When ZrGe (zirconium monogermanide) in Cmcm (+1.5% biaxial strain in the (001) plane) is calculated with LDA, the cell volume per atom is 18 Å^3/atom. We ran MACE-MPA-0 (machine-learned potential) on MgHg2S3 in Cc (+2.4% uniaxial strain along [010]) and found that its cell volume per atom is 26 Å^3/atom. When SrCu2Te2 in I4/mmm (-2.4% uniaxial strain along [100]) is calculated with r²SCAN, the cell volume per atom is 24 Å^3/atom. We ran HSE on LaPdZnSi2 in I-4m2 and found that its cell volume per atom is 18 Å^3/atom. When YRh2Sn in I4/mmm is calculated with GGA-PBEsol, the cell volume per atom is 18 Å^3/atom. When La3Rh2In3 in P-62m is calculated with MS2, the cell volume per atom is 25 Å^3/atom. We ran GGA-PBEsol on Rb2P2SO5 in Imm2 and found that its cell volume per atom is 21 Å^3/atom. When Mg2AgAlS4 in I-42m is calculated with r²SCAN, the cell volume per atom is 22 Å^3/atom. We ran r²SCAN on BaAu2P4 in I4/mmm and found that its cell volume per atom is 22 Å^3/atom. In the lab, BaAu2P4 (Fddd) shows a volume of 22.54 Å³/atom (293 K, diffraction). When CaScLi2Ga2 in P-3m1 (+1.5% biaxial strain in the (0001) plane) is calculated with PET-OMat-S (machine-learned potential), the cell volume per atom is 22 Å^3/atom. We ran PET-OMat-S (machine-learned potential) on ZnSnBi2 in I-42d (+1.5% uniaxial strain along [001]) and found that its cell volume per atom is 36 Å^3/atom. We ran r2SCAN+D3(BJ)-ATM on InAlWO6 in P-31c (+1% biaxial strain in the (0001) plane) and found that its cell volume per atom is 11 Å^3/atom.